{"formula": "Pd3Pb", "sg": "No. 221", "xc": "DFT (LDA)", "cell volume per atom [Å^3/atom]": 16, "measured": "volume = 16.16 Å³/atom (diffraction)"}
{"formula": "cesium arsenide (Cs3As)", "sg": "No. 185", "xc": "r2SCAN+D4", "a-axis lattice constant [Å]": 10.797, "lattice parameter c [Å]": 11.210, "measured": "a = 10.783, c = 11.147 Å (293 K, diffraction)"}